cubic Sc3GeN in Pm-3m by DFT-r2SCAN => reflectance (λ = 450 nm) 36 %, reflectance (λ = 550 nm) 30 %, reflectance (λ = 633 nm) 40 %, reflectance (λ = 650 nm) 45 %
BaMgSnSb2 in Cmc21 by r²SCAN+rVV10 => dip position in the reflection spectrum 540 nm, reflectance at the local minimum of the reflection spectrum 45 %
orthorhombic Sc5In in Cmmm by DFT-r2SCAN => largest sphere-integrated spin magnetisation 0.45 μB
tetragonal SrY2PdO5 in P4/mbm by DFT-r2SCAN => shear modulus G 51.8 GPa, E-modulus 139 GPa, Poisson's ratio 0.34, D_calc 6.21 g/cm^3, inverse volume compressibility 143 GPa, universal anisotropy index (5G_V/GR + KV/KR − 6) 1.4
hexagonal Sr2Ag7Al12 in P-6 by DFT-r2SCAN => reflectance (λ = 450 nm) 68 %, reflectance (λ = 550 nm) 67 %, reflectance (λ = 633 nm) 64 %, reflectance (λ = 650 nm) 64 %
monoclinic Ca2CuSi in P2_1/m by DFT-r2SCAN => calcium 3d density of states at the Fermi energy per eV per calcium atom 0.35, copper 3d density of states at the Fermi energy per eV per copper atom 0.061, silicon 3p density of states at the Fermi energy per eV per silicon atom 0.45
cubic CrIrBe4 in F-43m by DFT-r2SCAN => real permittivity ε′ at 633 nm 12, imaginary part of the dielectric constant at a wavelength of 633 nm 16
alpha-cristobalite GeO2 in P41212 by r²SCAN shifted to the HSE06 gap => refractive index in the long-wavelength limit 1.64, optical dielectric constant 2.69, real part of the complex refractive index at 589 nm 1.66, long-wavelength birefringence 0.031, Δn at 589 nm 0.032, νd 51 [experiment: GeO2 (P42/mnm): electronic permittivity = 4.1 (in the basal plane); GeO2 (hexagonal, P3121): size of the birefringence = 0.04; GeO2 (quartz, P3121): refractive index = 1.735]
orthorhombic Sr3Al2Sn3 in Cmcm by DFT-r2SCAN => density of states at the Fermi level 0.19 per eV per atom
monoclinic Rb2FePu3O12 in C2/m by DFT-r2SCAN => formation energy relative to the convex hull 79 meV atom⁻¹, cohesive energy 5.14 eV per atom, D_calc 6.24 g/cm^3, formation energy per atom including spin-orbit coupling -2.449 eV per atom
orthorhombic Ir2In3 in Immm by DFT-r2SCAN => iridium 5d density of states at the Fermi energy per eV per iridium atom 0.49, indium 5s density of states at the Fermi energy per eV per indium atom 0.057, indium 5p density of states at the Fermi energy per eV per indium atom 0.23
Na4ScNp3N8 in C2/m by DFT-r2SCAN => Vzz(Sc) 4.45 ×10²¹ V/m², asymmetry parameter of the electric field gradient at Sc 0.73, abs(CQ) for Sc 23.7 MHz, highest zero-field quadrupole resonance frequency of the Sc nuclei 4.78 MHz
orthorhombic Ti3NiPt2Ga2Al in Amm2 by DFT-r2SCAN => unscreened plasma frequency 2.63 eV, root-mean-square Fermi velocity 4.22 ×10⁵ m/s, ρλ 33.0 ×10⁻¹⁶ Ω m², smallest principal plasma frequency 0.66 eV, maximum plasma energy ħω_p 4.46 eV, best-axis ρλ 11.8 ×10⁻¹⁶ Ω m²
tetragonal Sr2MgPt3Ga4 in P-4m2 by DFT-r2SCAN => ⟨q_Bader⟩(Sr) 1.41 e, ⟨q_Bader⟩(Mg) 1.49 e, ⟨q_Bader⟩(Pt) -1.51 e, ⟨q_Bader⟩(Ga) 0.06 e
monoclinic Pd3Au8 in C2/m by DFT-r2SCAN => E_form -0.10 eV per atom
hexagonal ReIr in P-6m2 by DFT-r2SCAN => real permittivity ε′ at 633 nm 18, imaginary part of the dielectric constant at a wavelength of 633 nm 23